DFT results

In the lab, WO3 (P21/c) shows a volume of 13.24 Å³/atom (diffraction). Within HSE06, WO3 [Pbcm] is found to have a volume of 13.9 Å³ per atom.
Within LDA, ordered Ga0.5Al0.5N [C2/m] (on the lattice of ScAlN2) is found to have a computed smallest direct gap of 1.973 eV.